[r²SCAN+rVV10] iron orthotantalate (I-4m2, no. 119), -3.6% biaxial strain parallel to (001), zero out-of-plane strain: total magnetic moment per atom = 0.0 μB per atom
[AM05] vanadium iridium oxide (VIrO4) (Cmmm, no. 65), lattice fixed to that of RuIrO4: total magnetic moment per atom = 0.1 μB per atom
[LDA] tantalum titanium nitride (Ta3Ti2N5) (P-6m2, no. 187): total magnetic moment per atom = 0.0 μB per atom
[rVV10] CoC2N2S2 (C2/m, no. 12): total magnetic moment per atom = 0.1 μB per atom
[GGA-PBEsol] intermetallic MoCo2NiAl2 (I4mm, no. 107): total magnetic moment per atom = 0.1 μB per atom
[r²SCAN+rVV10] zirconium manganese boride (Zr2MnB4) (Immm, no. 71): total magnetic moment per atom = 0.4 μB per atom
[HSE] barium manganese oxide (BaMnO2) (Cmcm, no. 63): total magnetic moment per atom = 1.0 μB per atom
[GGA-PBEsol] barium nickel bismuth oxide (BaNiBiO6) (P312, no. 149), lattice fixed to that of BaPtBiO6: total magnetic moment per atom = 0.1 μB per atom
[r²SCAN] intermetallic CrRu (Pm-3m, no. 221): total magnetic moment per atom = 1.1 μB per atom
[LAK] Heusler FeCo2Ge, ε_[111] = +0.8%, uniaxial: total magnetic moment per atom = 1.5 μB per atom [lab value: unstrained FeCo2Ge (full-Heusler, Fm-3m): saturation moment per atom 1.385 μB]
[BEEF-vdW] intermetallic Mn2FeZn (P4/mmm, no. 123): total magnetic moment per atom = 1.7 μB per atom
[AM05] VMn3Ge2C2 (P3m1, no. 156): total magnetic moment per atom = 0.7 μB per atom
[LDA+U+SOC] scandium titanium indium oxide (Sc2TiInO) (P4/mmm, no. 123), lattice fixed to that of Sc2TiAlO: total magnetic moment per atom = 0.2 μB per atom
[r²SCAN] AgCuAsO4 (I-4, no. 82): total magnetic moment per atom = 0.1 μB per atom
[optB88-vdW] CaMn2NAs (Cmcm): total magnetic moment per atom = 0.0 μB per atom
[HSE] magnesium zinc cobalt oxide (Mg2ZnCo2O5) (Imm2, no. 44): total magnetic moment per atom = 0.6 μB per atom
[HSE] SrMoF6 (P312), +0.8% biaxial strain in the (11-20) plane: total magnetic moment per atom = 0.2 μB per atom
[HISS] barium lanthanum ruthenium oxide (Ba2LaRuO6) (R-3, no. 148), ε_[11-20] = +2%, uniaxial (remark: not the ground state): total magnetic moment per atom = 0.3 μB per atom
[HSE12s] Cu3Au-type Mn3Ge: total magnetic moment per atom = 3.4 μB per atom [lab value: Mn3Ge (D0_22, I4/mmm): saturation moment per atom 0.23 μB (298 K, composition Mn3.4Ge)]
[GGA-PBEsol] TaMnRh2 (P4/mmm): total magnetic moment per atom = 0.5 μB per atom
[OFR2] SrMnGe (P4/nmm), +1% uniaxial strain along [001]: total magnetic moment per atom = 0.8 μB per atom
[HSE] GdYIr3Ga (R3m), at 8 GPa: total magnetic moment per atom = 1.2 μB per atom
[SCAN+rVV10] intermetallic TiTaZn2 (P4/mmm, no. 123): total magnetic moment per atom = 0.2 μB per atom
[WC] iron aluminum germanide (Fe4Al3Ge) (P4/mmm, no. 123): total magnetic moment per atom = 0.2 μB per atom